First-principles data

DFT-PBEsol predicts that rhombohedral MgBi2TiO6 (R-3) ((0001) in-plane biaxial strain of -1.5%) has a volume of 12.0 Å³ per atom.
DFT (r2SCAN) predicts that Nb4As3P (P1) (P1 order with 44% unlike pairs) has a volume of 17.2 Å³ per atom.
MACE-MPA-0+D3(BJ) (machine-learned potential) predicts that tetragonal Hf2ZrTiO8 (I-42m) has a volume of 11.0 Å³ per atom.
DFT-PBE predicts that tetragonal ZrO2 (zirconia) (P4_2/nmc) (-1.5% strain applied along the [110] axis) has a volume of 11.3 Å³ per atom. Measurements on unstrained ZrO2 (P42/nmc) find a volume of 11.13 Å³/atom (diffraction).
rev-vdW-DF2 gives hexagonal ScB5N6 (P-62m) a volume of 9.4 Å³ per atom.
PET-OMat-S (machine-learned potential) predicts that trigonal HfZrNbN3 (P3m1) ((0001) in-plane biaxial strain of +2.4%) has a volume of 11.9 Å³ per atom.
PET-OMAD-S (machine-learned potential) predicts that Na4CuTl3 (P-4m2) has a volume of 23.3 Å³ per atom.
DFT (LDA) gives orthorhombic GeSb2SeTe3 (Imm2) a volume of 29.8 Å³ per atom.
SevenNet-l3i5+D3(BJ) (machine-learned potential) predicts that trigonal Cd2MgSeTe2 (P3m1) has a volume of 32.0 Å³ per atom.
DFT-PBE predicts that monoclinic LaYTa2O8 (C2) has a volume of 13.3 Å³ per atom.
DFT-PBEsol predicts that Pb2SnTiO6 (P4/mmm) has a volume of 12.8 Å³ per atom.
SevenNet-0 (machine-learned potential) predicts that tetragonal RhNi3Al4 (P4/mmm) has a volume of 12.4 Å³ per atom.
PET-OMat-S (machine-learned potential) gives monoclinic GaAlS3 (Cc) a volume of 22.7 Å³ per atom.
DFT-PBEsol gives monoclinic Hf2N2O (Cc) a volume of 12.4 Å³ per atom.
DFT (r2SCAN) predicts that CdGa (Pnma) has a volume of 21.1 Å³ per atom.
DFT-PBE predicts that monoclinic InAl5Sb6 (Cm) has a volume of 31.2 Å³ per atom.